yttrium scandium aluminum nitride YSc₂AlN₄ [I4̄m2] by DFT (PBEsol) -> theoretical bandgap energy 0.30 eV
scandium bismuth iron oxide ScBi₂FeO₆ [R3] by DFT (PBE) (remark: doubtful) -> average electron effective mass 3.61 m₀
C54 TiGe₂, ε_biax = -1.5% in the (001) plane by DFT (PBEsol) -> mean density of states in a window of roughly ±0.2 eV centred on E_F 0.367 states/eV per atom, strain energy per atom 6.559 meV per atom, direction-averaged in-plane stress σ_ip (positive for tension) -4.123 GPa
TaTi3Si4 [Pmmm], +1% biaxial strain in the (100) plane by DFT (r2SCAN) -> theoretical bandgap energy 0.00 eV
HgGaSSe [P3m1] by PET-OMat-S (machine-learned potential) (remark: doubtful: it includes the strain energy of another functional's geometry) -> formation energy per atom -0.18 eV atom⁻¹
ZrTi7N8 [C2/m] by PW91 -> mean density of states in a window of roughly ±0.4 eV centred on E_F 0.405 states/eV per atom
AlBNAs [R3m] by DFT (r2SCAN) (remark: doubtful: it includes the strain energy of another functional's geometry) -> formation energy per atom -0.70 eV atom⁻¹
ruthenium nickel silicide Ru₃NiSi₄ [R3] by PET-OMat-S (machine-learned potential) -> formation energy per atom -0.60 eV atom⁻¹
ZrTiSiGe [Pm], ε_biax = +1.5% in the (001) plane by AM05 -> mean density of states in a window of roughly ±0.2 eV centred on E_F 0.278 states/eV per atom
NaMo6Se8 [R-3], -1.2% biaxial strain in the (0001) plane by GFN1-xTB (tight binding) -> mean density of states in a window of roughly ±0.4 eV centred on E_F 0.854 states/eV per atom, strain energy per atom 1.256 meV per atom, direction-averaged in-plane stress σ_ip (positive for tension) -1.232 GPa
GeSi5N8 [I-4], -1% biaxial strain in the (110) plane by DFT (PBEsol) -> strain energy per atom 3.451 meV per atom, direction-averaged in-plane stress σ_ip (positive for tension) -5.479 GPa
VTiTaC3 [I4mm], -0.8% biaxial strain in the (001) plane by DFT (PBE) -> mean density of states in a window of roughly ±0.2 eV centred on E_F 0.432 states/eV per atom, strain energy per atom 2.836 meV per atom, direction-averaged in-plane stress σ_ip (positive for tension) -5.829 GPa
cadmium titanium oxide CdTiO₃ [Imma] by SevenNet-l3i5 (machine-learned potential) -> mean atomic volume 11.4 Å3/atom; vs experiment: CdTiO3 (Pna21): volume = 11.03 Å³/atom (diffraction)
B4NP2As [Amm2], at 8 GPa by DFT (PBEsol) -> mean atomic volume 10.2 Å3/atom
BaCd₂PSb [P3m1] by DFT (PBEsol) -> formation energy per atom -0.53 eV atom⁻¹
CdZnSi₂O₆ [R3] by MACE-MPA-0 (machine-learned potential) -> Voigt–Reuss–Hill shear modulus 54.86 GPa, Hill Young's modulus E_H 140.2 GPa, C11 337.2 GPa, C12 132.3 GPa, C13 36.86 GPa, C33 91.23 GPa
CaZn₂S₂Se [P3m1] by HSE06@PBE -> theoretical smallest valence-to-conduction band gap at the same k-point 2.660 eV
cubic diamond (C) by DFT (r2SCAN) -> theoretical smallest valence-to-conduction band gap at the same k-point 5.893 eV; vs experiment: smallest direct gap = 7.02 eV (diamond, single crystal, 295 K, type IIb, optical)
tantalum niobium oxide TaNbO₄ [Cmmm], under an applied pressure of 12 GPa by SevenNet-0 (machine-learned potential) -> mean atomic volume 11.6 Å3/atom
MgB₂Br₈ [P3̄m1], under an applied pressure of 2 GPa by PBE+D3(BJ) -> theoretical bandgap energy 1.46 eV
GeSiO₄ [Fmmm] by DFT (PBE) -> maximum first-shell O–neighbour separation r_max 1.752 Å
MgZn₃SSe₃ [Pm], ε_biax = -2% in the (001) plane by DFT (LDA) -> average electron effective mass 0.13 m₀
barium titanium oxide BaTiO₃ [Amm2], under uniaxial strain of +3% in the [100] direction by DFT (PBE) -> theoretical smallest valence-to-conduction band gap at the same k-point 2.546 eV; vs experiment: unstrained BaTiO3 (P4mm): smallest direct gap = 3.05 eV (298 K, optical absorption)
hafnium zirconium oxide HfZrO₄ [Pc], under an applied pressure of 2.5 GPa by DFT (PBE) -> mean atomic volume 11.6 Å3/atom
Mn2NiCu [R3m] by DFT (r2SCAN) -> theoretical bandgap energy 0.00 eV
body-centered cubic Ag by DFT (PBEsol) (remark: doubtful) -> mean density of states in a window of roughly ±0.2 eV centred on E_F 0.283 states/eV per atom
15R-ZnS [R3m], initial structure: R3m, variant 2 by hybrid DFT (HSE06) -> theoretical bandgap energy 3.42 eV; vs experiment: ZnS (phase not stated): band gap = 3.6 eV (bulk)
WN [P63mc] by DFT (r2SCAN) -> mean density of states in a window of roughly ±0.4 eV centred on E_F 0.372 states/eV per atom
Ni [Fm3̄m] by DFT (PBEsol) -> mean density of states in a window of roughly ±0.2 eV centred on E_F 1.657 states/eV per atom, average v_F 2.851 10⁵ m/s, spin polarization near E_F -79.52 %, Voigt–Reuss–Hill shear modulus 107.5 GPa, Hill Young's modulus E_H 278.7 GPa, C11 317.5 GPa; vs experiment: shear modulus = 75 GPa (fcc), Young's modulus = 207 GPa (bulk), C11 = 254 GPa (single crystal, mean of published measurements)
manganese boride MnB₂ [P6/mmm], ε_biax = +1.5% in the (0001) plane by AM05 -> mean density of states in a window of roughly ±0.4 eV centred on E_F 0.273 states/eV per atom, largest single-site spin moment (m_max) 2.203 μB; vs experiment: unstrained MnB2 (P6/mmm): ordered moment = 2.6 μB (for Mn, 77 K)
In₄NPAs₂ [Cm] by DFT (r2SCAN) -> formation energy per atom -0.20 eV atom⁻¹
Ag2In2SeS3 [C2] by DFT (PBEsol) -> K_0 60 GPa